First-principles data

Sn3PbO8 (#65), (010) surface plane, 10.3 Å film
functional: HSE06@PBE
conduction band minimum below the vacuum level: 7.0 eV

NiHfSi2 (#31), (100) surface plane, 5.8 Å film
functional: DFT-PBE
near-Fermi-level density of states (DOS, window half-width ≈ 0.2 eV): 0.607 states/eV per atom

InCuAuCo (#216), aluminum dopant on a gold site, 25% Al
functional: DFT-r2SCAN
remark: doubtful
near-EF spin polarization: -42.43 %
maximum atom-resolved spin moment: 1.436 μB

AlScO3 (#161)
functional: MACE-MPA-0 (machine-learned potential)
arithmetic mean of the Voigt and Reuss shear moduli: 102.8 GPa
VRH-averaged elastic modulus E: 259.0 GPa
elastic modulus C11: 367.7 GPa
elastic modulus C12: 159.9 GPa
elastic modulus C13: 91.52 GPa
elastic modulus C33: 249.0 GPa
observed: AlScO3 (perovskite, Pnma): shear modulus = 140 GPa (isotropic aggregate)

PdNiCo6Si8 (#146)
functional: GFN1-xTB (tight binding)
bulk elastic modulus: 161 GPa

Al2Ga2CO4 (Cc)
functional: DFT-r2SCAN
remark: doubtful: it includes the strain energy of another functional's geometry
enthalpy of mixing ΔH_mix from the Cmc21 end members Al4CO4 and Ga4CO4: -16.48 meV atom⁻¹

ordered Ga0.2Al0.8P (#44)
functional: DFT-r2SCAN
unit-cell parameter a: 3.872 angstrom
cell parameter along the b axis: 19.35 angstrom
unit cell dimension c: 5.472 angstrom

Ta2O5 (#65)
functional: DFT-PBEsol
unit-cell parameter a: 3.845 angstrom
cell parameter along the b axis: 13.02 angstrom
unit cell dimension c: 3.865 angstrom
density ρ: 7.585 g/cm^3
mean nearest-neighbour (NN) spacing: 1.936 angstrom
closest atom–atom distance: 1.903 angstrom
observed: Ta2O5 (phase not stated): density = 8.2 g/cm³ (given as specific gravity)

Hf4Ti3IrSi8 (Pm)
functional: DFT-r2SCAN
unit-cell parameter a: 6.562 angstrom
cell parameter along the b axis: 3.757 angstrom
unit cell dimension c: 10.17 angstrom

MgZn2S3 (Cc)
functional: DFT (LDA)
unit-cell parameter a: 6.611 angstrom
cell parameter along the b axis: 11.49 angstrom
unit cell dimension c: 6.599 angstrom
density ρ: 3.528 g/cm^3
mean nearest-neighbour (NN) spacing: 2.317 angstrom
angle between the a and c axes of the conventional cell: 109.3 deg

CdZn4S3Se2 (Cm), P substituting for Se (site 2 of 2), 1 in 6
functional: DFT (LDA)
remark: doubtful
ΔE_sub: 1.8 eV

Al6N3AsP2 (#157)
functional: DFT-PBEsol
enthalpy of mixing ΔH_mix from the P3m1 end members Al2NP and Al2NAs: 0.823 meV atom⁻¹

HfSn2S6 (C2/m)
functional: PET-OMAD-S+D3(BJ) (machine-learned potential)
ΔHf: -0.9 eV atom⁻¹

NbTa2C3 (#139), nitrogen dopant on a carbon site (next to 4 Nb and 2 Ta), 1 in 15
functional: DFT-PBEsol
unit-cell parameter a: 3.140 angstrom
unit cell dimension c: 13.33 angstrom
avg. dopant–NN distance (6 neighbors): 2.254 angstrom
lattice volume change on a per-atom basis: -0.246 %

Sn2Mo (#180), (0001) surface plane, 7.4 Å film
functional: DFT-PBE
theoretical VBM–CBM gap: 0.0 eV

Ag6AsPS8 (#6)
functional: DFT-PBE
remark: doubtful: it includes the strain energy of another functional's geometry
enthalpy of mixing ΔH_mix from the Pmn21 end members Ag3PS4 and Ag3AsS4: 1.132 meV atom⁻¹

MoN (P63/mmc), neutral N vacancy, 32-atom cell
functional: DFT-r2SCAN
avg. 1NN radial relaxation around the defect (+ outward, − inward): -0.013 angstrom
largest host-atom relaxation distance: 0.059 angstrom

fcc Au, neutral boron at an interstitial site, 27-atom cell
functional: DFT-PBE
largest host-atom relaxation distance: 0.090 angstrom

CSiO4 (#109), phosphorus dopant on an oxygen site (1-fold site), 1 in 16
functional: DFT (LDA)
remark: doubtful
theoretical width of the largest electronic gap close to EF: 1.482 eV

strontiofluorite (SrF2), (111) surface plane, 6.7 Å film
functional: HSEsol
conduction band minimum below the vacuum level: 1.1 eV

BP (#44), neutral phosphorus vacancy defect, under -1.2% of biaxial strain in the (110) plane, 32-atom cell
functional: DFT (LDA)
remark: doubtful
cell spin magnetic moment: 0.329 μB
maximum atom-resolved spin moment: 0.034 μB

ordered W0.5Mo0.5Si2 (#11), (010) surface plane, 9.0 Å film
functional: SevenNet-l3i5 (machine-learned potential)
surface energy σ: 1.6 J/m2

chalcopyrite CdGeP2 (#122)
functional: DFT-PBEsol
unit-cell parameter a: 5.716 angstrom
unit cell dimension c: 10.84 angstrom
density ρ: 4.632 g/cm^3
mean nearest-neighbour (NN) spacing: 2.387 angstrom
average distance from Cd to its 4 nearest neighbors: 2.539 angstrom
observed: a = 5.741, c = 10.775 Å, density = 4.48 g/cm³ (chalcopyrite)

ordered W0.75Mo0.25Si2 (#47), germanium dopant on a silicon site (next to 1 Mo, 5 Si and 4 W), 1 in 16
functional: PET-OMat-S (machine-learned potential)
ΔE_sub: 0.8 eV

CuGaSeTe (I212121), P substituting for Se, 1 in 8
functional: DFT (LDA)
unit-cell parameter a: 5.671 angstrom
cell parameter along the b axis: 5.690 angstrom
unit cell dimension c: 11.44 angstrom
avg. dopant–NN distance (4 neighbors): 2.258 angstrom
lattice volume change on a per-atom basis: -1.017 %

LaLuCO (R3m), (11-20) surface, 5.3 Å film
functional: revPBE+D3(BJ)
remark: doubtful: it includes the strain energy of another functional's geometry
surface energy σ: 2.1 J/m2

InAg2 (#160), (11-20) surface plane, 4.5 Å film
functional: DFT (LDA)
theoretical VBM–CBM gap: 0.0 eV

TaP (I41md), (110) surface, 5.9 Å film
functional: DFT-PBEsol
work function Φ: 3.9 eV

SnInAu (#12), (110) surface plane, 10.7 Å film
functional: DFT-r2SCAN
work function Φ: 4.2 eV

Fe4NiPd3B8 (Cm)
functional: revPBE
ΔHf: -0.2 eV atom⁻¹

FeSr2O4, (001) film, about 12 Å thick (on the ordered crystal's own axes), with Cd for the outermost Sr
functional: DFT-PBE
net magnetic moment μ: 0.5 Bohr magnetons per atom

Sn2ZrPtS8, sheet
functional: DFT-PBE
conduction band minimum below the vacuum level: 5.3 eV